Computed values

DFT-LDA predicts that K2Ge2Cl3Br3 (P-4m2) has a volume of 28 Å³ per atom. MACE-MPA-0+D3(BJ) (machine-learned potential) predicts that ordered InSe0.5S0.5 (P3m1) (ordered P3m1 structure with 33% unlike-atom pairs) has an energy relative to the P-6m2 order with 33% unlike pairs of 2.710 meV/atom. DFT (PBEsol) gives Co2Si (P6_3/mmc) (under 8 GPa) a volume of 10 Å³ per atom. As measured, Co2Si (Pnma) at ambient pressure has a volume of 10.89 Å³/atom (diffraction). PBE+U gives NbCo5O8 (R-3m) a lattice constant a of 6.040 Å and a lattice constant c of 14.88 Å.